Nb₃WTi₂C₆ (#12) / DFT-r2SCAN / cell volume per atom 10.7 Å3/atom
Cr₄MgGa (#129) / DFT-r2SCAN (remark: not the ground state; doubtful: the cells may be in different spin or electronic states, so their differences needn't come from the stated change) / elastic modulus C33 138.9 GPa / elastic modulus C44 96.26 GPa
C₁₀H₁₀O₂S₂ (#15), (010) biaxial strain, ε = -1.5% / rVV10 / cell volume per atom 10.1 Å3/atom; vs measured: unstrained C10H10O2S2 (C2/c): volume = 10.54 Å³/atom (153 K, diffraction)
SnIBr₂ (#12) / GW (G0W0 from r2SCAN) / theoretical smallest direct gap 4.313 eV
ReO₃ (#191) / MACE-MPA-0 (machine-learned potential) / cell volume per atom 10.7 Å3/atom; vs measured: ReO3 (Pm-3m): volume = 13.02 Å³/atom (diffraction)
TlMnF3 (Pm-3m), -2% uniaxial strain along [001] / DFT-PBEsol / average electron effective mass 0.47 m_e
delafossite AgAlO2 (R-3m), -2.4% uniaxial strain along [1-100] / TASK / theoretical E_g 2.32 eV; vs measured: unstrained AgAlO2 (R-3m): optical gap = 3.6 eV (powder, diffuse reflectance)
Ir₂Co₃PtAl₂ (#47) / DFT-r2SCAN / ΔH_f -0.38 eV/atom
zincblende Si₀.₅Ge₀.₅, +1% uniaxial deformation along [001] / rSCAN / theoretical smallest direct gap 1.989 eV
IrAgZnGa (#216) / DFT-HSE06 / mean density of states in a window of roughly ±0.2 eV centred on E_F 0.309 states/eV per atom / Fermi velocity averaged over the Fermi surface 10.23 10⁵ m/s
pyrite-type GeN₂ (#205) / DFT-HSE06 / strong-absorption edge at α = 10 × 10⁴ cm⁻¹ 5.120 eV / optical reflectivity at a wavelength of 589 nm 17.18 % / index of refraction at 589 nm 2.416 / imaginary refractive index (589 nm) 0.000 / index of refraction at 193 nm 3.069 / imaginary refractive index (193 nm) 0.386
MgAl₂O₄ spinel (#227) / r2SCAN+D3(BJ) / theoretical smallest direct gap 6.333 eV